First-principles data

| formula | symmetry | case | functional | remark | result | experimental value |
|---|---|---|---|---|---|---|
| PbGe4Te4Se | R3m, No. 160 | - | vdW-DF-cx | - | ρ_calc 6.66 g/cm3; E_hull (compound itself excluded from the hull) 14 meV/atom | - |
| Sc3Cu2Ga intermetallic | P-3m1, No. 164 | - | r²SCAN+rVV10 | - | formation enthalpy -0.42 eV/atom | - |
| Y2C electride | R-3m | - | DFT-r2SCAN | - | largest local moment 0.02 Bohr magnetons; magnetization 0.05 T; modulus of the electron spin polarization P(E_F) 5 % | - |
| half-Heusler LuPdBi | F-43m, No. 216 | - | r²SCAN+rVV10 | - | shear modulus G 44 GPa; Young's modulus 114 GPa | - |
| Hf3Sn | I4/mmm | interstitial F | DFT-r2SCAN | - | binding energy E_b of one inserted F atom 3.05 eV; relaxation volume Ω_rel of an interstitial fluorine atom 7.0 Å^3; net spin moment change of the simulation cell after inserting one fluorine atom 0.00 Bohr magnetons | - |
| T2-MgAl2C2 (0001) | - | - | DFT-r2SCAN | - | γ_surf 1.36 J/m² | - |
| LaHfSbO6 | P312, No. 149 | - | DD-RSH-CAM with spin-orbit coupling | - | computed lowest direct band-to-band transition energy minus band gap in DD-RSH-CAM 0.04 eV | - |
| Sr2H3I (10-12) | P-3m1, No. 164 | - | r²SCAN+rVV10 | - | γ_surf 0.54 J/m² | - |
| FeTaSe3 | P21/m | (100) surface | r²SCAN+rVV10 | - | work function Φ 5.30 eV | - |
| Ba2AsS3I | Pnma | I on S's site | the study of a defect in DD-RSH-CAM (with r²SCAN+rVV10's lattice and size correction) | - | donor ionisation energy E_C − E_D calculated with DD-RSH-CAM 2.13 eV; DD-RSH-CAM acceptor ionisation energy of the defect, measured from the valence band edge 2.65 eV; distance of the deepest charge transition level from the closer band edge, calculated with DD-RSH-CAM 2.00 eV | - |
| chalcopyrite CuBSe2 | I-42d, No. 122 | - | a calculation of effective masses (r²SCAN on HSE06's structure, without spin-orbit coupling) | - | magnitude of the exchange splitting of the valence band edge 0.00 eV | - |
| hafnium tantalum silicide (HfTa3Si2) | Fmm2, No. 42 | face: (1 1 0) | DFT-r2SCAN | 59% if the elements aren't told apart | Wulff area ratio A_{hkl}/A_total for the dominant form 32 % | - |
| Zr2Co2In intermetallic | P4/mbm, No. 127 | - | r²SCAN+rVV10 | - | cell volume per atom 17.2 Å3/atom | - |
| K2SnO3 | Pnma | - | DFT-r2SCAN | no self-trapped carrier was found | E_ST (electron) 0.00 eV | - |
| calcium nickel boride (CaNi4B4) | P42/n, No. 86 | - | DFT-r2SCAN | - | cell volume per atom 10.4 Å3/atom | - |
| yttrium hafnium boride (YHf2B6) | P6/mmm, No. 191 | - | DFT-r2SCAN | - | net spin moment 0.00 μB per atom | - |
| CeMn2Ge4O12 | P4/nbm, No. 125 | - | r²SCAN+U | - | largest local moment 4.21 Bohr magnetons; magnetization 0.00 T; energetic preference for ferromagnetism over the lowest-lying alternative ordering -2 meV per magnetic atom | - |
| lead tin oxide (PbSnO4) | Cmmm, No. 65 | - | DFT-HSE06 | - | cell volume per atom 12.9 Å3/atom | - |
| GeV16Si7O56 | R-3 | - | DFT-HSE06 | - | computed E_gap 3.82 eV | - |
| BaIBr | Pnma, No. 62 | - | r²SCAN+rVV10 | - | cell volume per atom 36.9 Å3/atom | - |
| tin molybdenum oxide (Sn2MoO6) | P42/mnm, No. 136 | - | DFT-HSE06 | - | computed E_gap 1.91 eV | - |
| Na2Au intermetallic | I4/mcm, No. 140 | (110) surface plane | DFT-r2SCAN | - | γ_surf 0.38 J/m² | - |
| silver magnesium fluoride (AgMg2F5) | Cmcm, No. 63 | - | DFT-r2SCAN | - | formation enthalpy -3.12 eV/atom | - |
| barium zinc oxide (BaZn2O3) | Pna21, No. 33 | - | DFT-r2SCAN | - | cell volume per atom 14.8 Å3/atom | - |
| BaCu2SnS4 | P3121 | - | DFT-HSE06 | - | computed E_gap 1.77 eV | band gap 1.96 eV (powder, 295 K, diffuse reflectance) |
| rock-salt CaPo | - | - | derived from a search for surface states (r²SCAN+rVV10) | - | semilocal E_g(surface)/E_g(bulk) 100 % | - |
| scheelite HfGeO4 | - | - | DFT-r2SCAN | - | low-frequency dielectric constant 16.2 | - |
| hexagonal ZrO | P-62m | - | DFT-PBEsol | - | cell volume per atom 12.6 Å3/atom | ZrO (Fm-3m): volume 12.33 Å³/atom (diffraction) |
| potassium zinc arsenide (K2Zn5As4) | Cmcm, No. 63 | - | r²SCAN+rVV10 | - | equilibrium crystal shape (ECS) elongation 1.034; equilibrium morphology flatness 1.1; weighted surface energy γ̄ (Wulff shape) 0.61 J/m²; ΔE_f (5 nm particle) -0.340 eV/atom; sphericity of the Wulff shape 0.95 | - |
| lanthanum indium nitride (La2InN) | P63/mmc, No. 194 | - | DFT-r2SCAN | the magnetic order is undecided | largest local moment 0.15 Bohr magnetons; magnetization 0.10 T; modulus of the electron spin polarization P(E_F) 29 % | - |
| half-Heusler MgCuSb | - | - | r²SCAN+rVV10 | - | formation enthalpy -0.33 eV/atom | - |
| triclinic NiV2O6 | - | - | DFT-HSE06 | the magnetic order is undecided | largest local moment 1.70 Bohr magnetons; magnetization 0.00 T; energetic preference for ferromagnetism over the lowest-lying alternative ordering -1 meV per magnetic atom | - |